DFT results

At the r2SCAN level, CdGa2 (I41/amd) shows a mean atomic volume of 20 Å^3/atom.
At the PBEsol+D3(BJ)+U level, Cd5ZnO6 (No. 115) shows a mean atomic volume of 18 Å^3/atom.
At the r2SCAN level, IrSnTe4 (No. 12) (+3% [001] uniaxial strain) shows a mean atomic volume of 29 Å^3/atom.
According to optB88-vdW, Sr2Ir3Ge (No. 166) has a mean atomic volume of 20 Å^3/atom.
According to r2SCAN, Cd4ZnSTe4 (Cm) has a mean atomic volume of 32 Å^3/atom.
At the SG4 level, Mg5PdZn (P4/mmm) shows a mean atomic volume of 20 Å^3/atom.
At the HISS level, NiAgIn4 (No. 123) (at p = 6 GPa) shows a mean atomic volume of 20 Å^3/atom.
According to TM, Ga3B3As4Sb2 (No. 156) has a mean atomic volume of 19 Å^3/atom.
At the revM06 level, YRhH6 (No. 166) shows a mean atomic volume of 8 Å^3/atom.
At the rVV10 level, NbMo2Se2Te4 (No. 156) (-4.5% (0001) biaxial strain) shows a mean atomic volume of 24 Å^3/atom.
At the r2SCAN level, Ga2S2Se (No. 9) (-1% (001) biaxial strain) shows a mean atomic volume of 23 Å^3/atom.
According to HISS, Pd2AgAs (Fm-3m) has a mean atomic volume of 16 Å^3/atom.
According to HSE06, Co5AlIn2 (No. 139) (remark: doubtful) has a mean atomic volume of 15 Å^3/atom.
According to mBEEF, BaZrN2 (No. 122) has a mean atomic volume of 19 Å^3/atom.
At the PBEsol level, PdAl4Si (P4/mmm) shows a mean atomic volume of 17 Å^3/atom.
According to HISS, Ge3Sn3C2 (No. 25) has a mean atomic volume of 20 Å^3/atom.
At the HSE06 level, Sr2Ca4TeSe5 (No. 5) shows a mean atomic volume of 29 Å^3/atom.
At the optB88-vdW level, MgTiRhAl (F-43m) shows a mean atomic volume of 15 Å^3/atom.
At the SCAN level, Hf2GaN (No. 160) (at p = 10 GPa) shows a mean atomic volume of 14 Å^3/atom.
At the HSE06 level, SnSi3Ge6 (Cm) (at 2 GPa) shows a mean atomic volume of 22 Å^3/atom.
According to PET-MAD-S 1.6 (machine-learned potential), SiC (No. 8) has a mean atomic volume of 11 Å^3/atom. In the lab, SiC (R3m) shows a volume of 10.33 Å³/atom (diffraction).
According to r²SCAN+rVV10, TiCr2CN2 (No. 156) has a mean atomic volume of 9 Å^3/atom.
At the MACE-MPA-0 (machine-learned potential) level, YSc2InN4 (No. 123) (+1% (001) biaxial strain) shows a mean atomic volume of 13 Å^3/atom.
According to rVV10, Sb5AsP6 (No. 157) has a mean atomic volume of 28 Å^3/atom.